* Cu2MoTe5 (space group P2): r2SCAN+rVV10 volume 27.5 Å³/atom
* Ti4CrZn3Ga8 (space group P4/mmm): GGA-PBEsol volume 14.5 Å³/atom
* La2Y2Te7 (space group P-4m2), non-spin-polarized: r2SCAN+rVV10 volume 31.9 Å³/atom
* AlSi6 (space group C2/c): r²SCAN volume 19.7 Å³/atom
* Nb3Mn20C6 (space group Fm-3m): r²SCAN volume 11.2 Å³/atom
* NH4CrCl3 (space group P21/c): r2SCAN+rVV10 volume 13.8 Å³/atom
* TiPt3Sb5 (space group P1): r2SCAN+rVV10 volume 21.9 Å³/atom
* AgPdNbO4 (space group Imm2): r²SCAN volume 12.8 Å³/atom
* YZr5O9Se2F (space group Pmm2): r²SCAN volume 13.6 Å³/atom
* ZrO(CO3) (zirconium oxycarbonate) (space group P-1): r2SCAN+rVV10 volume 12.9 Å³/atom
* Ca7Cd25Al16As16S32 (space group R3m): r2SCAN+rVV10 volume 23.1 Å³/atom
* ZnW2O5 (space group R3m): r²SCAN volume 11.2 Å³/atom
* SrAlO2F (space group P31c): r²SCAN volume 14.9 Å³/atom
* BeMnAl2O6 (space group Pnma): HSE volume 8.4 Å³/atom
* SrY2ZnO5 (space group P63/mmc): r²SCAN volume 16.0 Å³/atom
* D022 VPd3 (space group I4/mmm): r²SCAN volume 14.5 Å³/atom [expt.: volume 14.34 Å³/atom (diffraction)]